Computed values

RbCdBr3 in P6_3mc by PET-OMAD-S+D3(BJ) (machine-learned potential) -> ΔEf -1.45 eV atom⁻¹; vs experiment: RbCdBr3 (Pnma): formation enthalpy = -727 kJ/mol (by solution calorimetry)
TiNbCo4Al2 in Pmm2 by PET-OMat-S (machine-learned potential) -> ΔEf -0.28 eV atom⁻¹
GeTe in F-43m by DFT-LDA -> ΔEf 0.27 eV atom⁻¹; vs experiment: GeTe (R3m): formation enthalpy = -33.5 kJ/mol, or -0.174 eV/atom
ZnTiO3 in C2/m by MACE-MPA-0+D3(BJ) (machine-learned potential) -> ΔEf -2.43 eV atom⁻¹; vs experiment: ZnTiO3 (R-3): formation enthalpy = -309.1 kcal/mol (298 K)
Pb3SnTe4 in P4/mmm by DFT (PBEsol) (remark: doubtful: it includes the strain energy of another functional's geometry) -> ΔEf -0.34 eV atom⁻¹
TiNbO4 in R-3m by SCAN (remark: doubtful: it includes the strain energy of another functional's geometry) -> ΔEf -2.83 eV atom⁻¹
ZrW3C4 in R-3m by SevenNet-l3i5 (machine-learned potential) -> ΔEf -0.11 eV atom⁻¹
SnSiGe2 in P-4m2 by DFT (PBEsol) (remark: doubtful: it includes the strain energy of another functional's geometry) -> ΔEf 0.07 eV atom⁻¹
Cu2SeTe in P-6m2 by PET-OMat-S (machine-learned potential) -> ΔEf -0.01 eV atom⁻¹
Pb2ZrTiO6 in Pmm2 by DFT (PBE) -> ΔEf -2.43 eV atom⁻¹
CdMnSeTe in R3m, ferromagnetic order by DFT (PBE) -> ΔEf -0.35 eV atom⁻¹
CdCuO2 in P-4m2 by RPBE -> ΔEf -0.57 eV atom⁻¹
ZrTi2N3 in Cmcm by MS2 (remark: doubtful: it includes the strain energy of another functional's geometry) -> ΔEf -1.80 eV atom⁻¹
Na2ZnVO4 in P-6m2 by PW91 -> ΔEf -1.76 eV atom⁻¹
ZrTa3Si4 in Pmm2 by PET-OMAD-S (machine-learned potential) -> ΔEf -0.39 eV atom⁻¹
Al4As3P in P-43m by SCAN -> ΔEf -0.63 eV atom⁻¹
Pb3Sn2Se5 in C2/m by PET-MAD-S 1.6 (machine-learned potential) -> ΔEf -0.58 eV atom⁻¹
B2CO in P3m1 by LAK (remark: doubtful: it includes the strain energy of another functional's geometry) -> ΔEf -0.82 eV atom⁻¹
MoRhCo2 in P3m1 by DFT (PBE) (remark: doubtful: it includes the strain energy of another functional's geometry) -> ΔEf 0.11 eV atom⁻¹
AuSn8Sb in C222 by MACE-MPA-0 (machine-learned potential) -> ΔEf 0.01 eV atom⁻¹
Mn3Ni5 in Im-3m by DFT (PBE) -> ΔEf -0.04 eV atom⁻¹
SnGeSe4 in P-3m1 by PBE+D3(BJ) -> ΔEf -0.24 eV atom⁻¹
GeSi5C6 in P3m1 by PET-OMAD-S+D3(BJ) (machine-learned potential) -> ΔEf -0.20 eV atom⁻¹
HgAgBr2 in R3m by PET-MAD-S 1.6 (machine-learned potential) (remark: doubtful: it relaxed to a cell whose proportions differ from the given one's by over 8%) -> ΔEf -0.33 eV atom⁻¹
AuBiTe2 in P3m1 by DFT (PBEsol) -> ΔEf 0.07 eV atom⁻¹
Ba3Pb2O7 in I4/mmm by DFT (PBE) (remark: doubtful: it includes the strain energy of another functional's geometry) -> ΔEf -1.84 eV atom⁻¹
LaNiRhGe2 in P4/nmm by DFT (PBE) -> ΔEf -0.83 eV atom⁻¹
hexagonal MoP by rSCAN -> ΔEf -0.74 eV atom⁻¹
Bi4Te2Se in R-3m by DFT (PBEsol) -> ΔEf -0.21 eV atom⁻¹
Ti6AlSiC4 in P-6m2 by DFT (PBE) (remark: doubtful: it includes the strain energy of another functional's geometry) -> ΔEf -0.85 eV atom⁻¹
LaScCu2O4 in C2/m by DFT (PBE) -> ΔEf -2.31 eV atom⁻¹
Cd2SeTe in C2 by DFT (PBEsol) -> ΔEf -0.46 eV atom⁻¹